First-principles data

CdHg4ZnSe6 (space group Cm) by PBEsol => average volume per atom 27.5 Å³/atom
TiO2 (space group P42/nmc) by r2SCAN => average volume per atom 9.8 Å³/atom [measured: TiO2 (P42/mnm): volume 10.41 Å³/atom (diffraction)]
ZnCdGe2P4 (space group I-4) by r2SCAN => average volume per atom 21.2 Å³/atom
In3Al2GaN6 (space group Cm) by PBE+D3(BJ) => average volume per atom 13.2 Å³/atom
ZnSnN2 (space group P-6m2) by PBEsol => average volume per atom 12.8 Å³/atom
HfZr3Si4Se4 (space group I4mm) by PET-OMAD-S+D3(BJ) (machine-learned potential) => average volume per atom 17.2 Å³/atom
Ta2WSi6 (space group C222) by PBE => average volume per atom 14.3 Å³/atom
BiSbSe2Te (space group C2/m) by PET-OMAD-S+D3(BJ) (machine-learned potential) => average volume per atom 27.3 Å³/atom
AuCu2AsSe3S (space group Cm) by PET-OMat-S (machine-learned potential) => average volume per atom 22.7 Å³/atom
TiRuO4 (space group Cmmm) by PBEsol => average volume per atom 10.4 Å³/atom
NbMo5 (space group Cmmm) by PBEsol => average volume per atom 15.6 Å³/atom
Hf2TiS6 (space group C2/m) by MACE-MPA-0+D3(BJ) (machine-learned potential) => average volume per atom 20.7 Å³/atom
corundum-type Ti2O3 by PBEsol => average volume per atom 10.2 Å³/atom [measured: volume 10.53 Å³/atom (diffraction)]
In2B (space group Pnnm) by PBE => average volume per atom 19.6 Å³/atom
PtSnSe (space group P213) by PBE => average volume per atom 21.5 Å³/atom
NaLiNb2N4 (space group P2/m) by MACE-MPA-0 (machine-learned potential) => average volume per atom 11.6 Å³/atom
MnP-type PtGe (space group Pnma) by PBE => average volume per atom 16.8 Å³/atom [measured: volume 16.14 Å³/atom (diffraction)]
YAl3N4 (space group R-3m) by PW91 => average volume per atom 10.1 Å³/atom
TiNbCN (space group R3m) by PET-MAD-S 1.6 (machine-learned potential) => average volume per atom 10.5 Å³/atom
PtCuAl4 (space group P4/mmm) by EAM (force field) => average volume per atom 17.0 Å³/atom
W2MoS6 (space group Cm) by PET-MAD-S 1.6+D3(BJ) (machine-learned potential) => average volume per atom 17.8 Å³/atom
Zr2OsCu (space group P4/mmm) by PET-OMAD-S (machine-learned potential) => average volume per atom 17.1 Å³/atom
Ta3VO8 (space group C222) by SevenNet-0 (machine-learned potential) (remark: doubtful: it relaxed to a cell whose proportions differ from the given one's by over 8%) => average volume per atom 13.2 Å³/atom
GaAl4As5 (space group I-4) by PET-MAD-S 1.6+D3(BJ) (machine-learned potential) => average volume per atom 22.6 Å³/atom